First-principles data

HSE run on orthorhombic ordered Sn0.5Ge0.5O2 [Cmmm], (0 1 0) slab, 6.6 Å thick layer finished: calculated smallest direct gap = 2.730 eV
PBE0@PBE run on rocksalt TlBr [Fm-3m] finished: calculated smallest direct gap = 3.649 eV [expt.: TlBr (Pm-3m): smallest direct gap = 3.05 eV (optical)]